| Formula | Symmetry | Theory | Estimated Ce³⁺ 5d→4f emission energy [eV] |
|---|---|---|---|
| perovskite lanthanum lutetium oxide | - | an estimate of Ce³⁺'s light (r²SCAN+U ΔSCF and a learned potential's force constants, scaled to measurement) | 3.53 |
| tetragonal Cs3I6La | P42/m, #84 | an estimate of Ce³⁺'s light (PBEsol ΔSCF and a learned potential's force constants, scaled to measurement) | 3.21 |
| monoclinic O4Y2 | C2/m, #12 | an estimate of Ce³⁺'s light (PBEsol ΔSCF and a learned potential's force constants, scaled to measurement) | 2.59 |
| tetragonal PoSr2Te | P4/nmm, #129 | an estimate of Ce³⁺'s light (r²SCAN+U ΔSCF and a learned potential's force constants, scaled to measurement) | 2.65 |
| cubic Al5La3O12 | Ia-3d, #230 | an estimate of Ce³⁺'s light (PBEsol ΔSCF and a learned potential's force constants, scaled to measurement) | 2.00 |
| Ca3HfSi2O9 | P21/c | an estimate of Ce³⁺'s light (r²SCAN+U ΔSCF and a learned potential's force constants, scaled to measurement) | 3.10 |
| CLYC (cesium lithium yttrium chloride) | - | an estimate of Ce³⁺'s light (r²SCAN+U ΔSCF and a learned potential's force constants, scaled to measurement) | 3.49 |
| Sr2Hf3O8 | C2/m | an estimate of Ce³⁺'s light (PBEsol ΔSCF and a learned potential's force constants, scaled to measurement) | 3.41 |
| orthorhombic BaGaLaO4 | P212121, #19 | an estimate of Ce³⁺'s light (PBEsol ΔSCF and a learned potential's force constants, scaled to measurement) | 2.95 |
| monoclinic HfLa2MgO6 | P21/c, #14 | an estimate of Ce³⁺'s light (r²SCAN+U ΔSCF and a learned potential's force constants, scaled to measurement) | 3.35 |
| CsSrH3 | Pm-3m | an estimate of Ce³⁺'s light (r²SCAN+U ΔSCF and a learned potential's force constants, scaled to measurement) | 2.15 |
| orthorhombic Ba2SiO4 (barium orthosilicate) | Pnma, #62 | an estimate of Ce³⁺'s light (PBEsol ΔSCF and a learned potential's force constants, scaled to measurement) | 2.22 |
| tetragonal B8Ba4Br3Ga2NaO18 | P42nm, #102 | an estimate of Ce³⁺'s light (r²SCAN+U ΔSCF and a learned potential's force constants, scaled to measurement) | 3.51 |
| orthorhombic ClSSr | Immm, #71 | an estimate of Ce³⁺'s light (PBEsol ΔSCF and a learned potential's force constants, scaled to measurement) | 2.62 |